Task: estimate the DFT (PBEsol) result for NiAs-type magnesium telluride [P63/mmc, No. 194].
Answer: volume per atom 25.8 Å³ per atom
As measured, MgTe (P63mc) has a volume of 33.00 Å³/atom (diffraction).

Task: estimate the DFT (PBEsol) result for cubic FeIrAl2 [Fm-3m, No. 225].
Answer: volume per atom 12.5 Å³ per atom

Q: What does DFT (PBEsol) give for OsSbS [P21/c]?
A: The volume per atom is 18.4 Å³ per atom.

Q: What does MACE-MPA-0 (machine-learned potential) give for orthorhombic ordered PbZr0.5Hf0.5O3 [Pmm2, No. 25]?
A: The volume per atom is 14.9 Å³ per atom.

Q: What does rev-vdW-DF2 give for massicot (lead(II) oxide)?
A: The volume per atom is 21.0 Å³ per atom.
In experiments on it, the volume is 19.08 Å³/atom (diffraction).

Q: What does DFT (PBE) give for trigonal ordered Mg0.25Cd0.25Zn0.5S [P3m1, No. 156]?
A: The volume per atom is 22.3 Å³ per atom.

Q: What does PBE+D3(BJ) give for TlGaSSe [P3m1]?
A: The volume per atom is 25.6 Å³ per atom.

Q: What does DFT (PBE) give for rhombohedral ordered Hf0.5Zr0.5 [R-3m, No. 166]?
A: The volume per atom is 22.9 Å³ per atom.

Task: estimate the DFT (PBE) result for alpha-cristobalite germanium dioxide [P41212, No. 92].
Answer: volume per atom 15.8 Å³ per atom
Experimentally, GeO2 (P42/mnm) has a volume of 9.22 Å³/atom (diffraction).

Q: What does r2SCAN meta-GGA give for TaNbTe8 [P422]?
A: The volume per atom is 30.0 Å³ per atom.

Q: What does DFT (PBEsol) give for InGaAl2O6 [Cm]?
A: The volume per atom is 11.0 Å³ per atom.

Q: What does DFT (PBEsol) give for monoclinic InGaAlBP4 [Cm, No. 8]?
A: The volume per atom is 19.0 Å³ per atom.

Task: estimate the r2SCAN meta-GGA result for orthorhombic IrNiGeSi [Pmm2, No. 25].
Answer: volume per atom 13.2 Å³ per atom

Task: estimate the SevenNet-0 (machine-learned potential) result for tetragonal TaW2Mo2 [I4/mmm, No. 139].
Answer: volume per atom 16.6 Å³ per atom

Task: estimate the SevenNet-l3i5 (machine-learned potential) result for Si2SnGe [Cm].
Answer: volume per atom 25.0 Å³ per atom

Q: What does PET-OMat-S (machine-learned potential) give for HfNb2Mo3N6 [P-62m]?
A: The volume per atom is 10.7 Å³ per atom.

Task: estimate the rev-vdW-DF2 result for monoclinic ordered Si0.25Ge0.75PBr [C2, No. 5].
Answer: volume per atom 28.1 Å³ per atom

Q: What does PET-OMat-S+D3(BJ) (machine-learned potential) give for monoclinic silver tetrachloroaluminate [C2/m, No. 12]?
A: The volume per atom is 22.4 Å³ per atom.

Q: What does EAM (force field) give for cubic AlCo3 [Pm-3m, No. 221]?
A: The volume per atom is 9.8 Å³ per atom.

Q: What does PBE+D4 give for monoclinic ordered BiSbSe1.5Te1.5 [Pm, No. 6]?
A: The volume per atom is 30.3 Å³ per atom.

Task: estimate the r2SCAN meta-GGA result for monoclinic PbSi5Ge6 [Cm, No. 8].
Answer: volume per atom 22.7 Å³ per atom

Task: estimate the PET-OMAD-S (machine-learned potential) result for monoclinic ordered AlAs0.5P0.25Sb0.25 [Pm, No. 6].
Answer: volume per atom 23.6 Å³ per atom

Task: estimate the BLYP result for tetragonal HfGeZrTiO8 [I-4, No. 82].
Answer: volume per atom 11.2 Å³ per atom

Task: estimate the CHGNet 0.3.0 (machine-learned potential) result for tetragonal TiNbO4 [I-4m2, No. 119].
Answer: volume per atom 12.6 Å³ per atom